Simulation summary

ZnAl2O4 spinel (Fd-3m) | evGW0 from r²SCAN | least direct gap by evGW0 7.61 eV
Be2Si3CN4 (P21) | evGW0 from r²SCAN | least direct gap by evGW0 6.01 eV
rhombohedral aluminum fluoride | evGW0 from r²SCAN | least direct gap by evGW0 14.30 eV; vs measured: band gap 11.0 eV (approximate value)
Ti2Fe4GeSi (#123) | evGW0 from r²SCAN | least direct gap by evGW0 0.73 eV
PdSiB2O6 (#122) | evGW0 from r²SCAN | least direct gap by evGW0 5.27 eV
Sr2SiS4 (P21/m) | evGW0 from r²SCAN | least direct gap by evGW0 5.16 eV; vs measured: optical gap 4.35 eV (roughly, the onset of absorption, at an unstated temperature, by diffuse reflectance, on a powder)
hafnium disulfide (#227) | evGW0 from r²SCAN | least direct gap by evGW0 1.87 eV
PSeBr (#14) | evGW0 from r²SCAN | least direct gap by evGW0 3.47 eV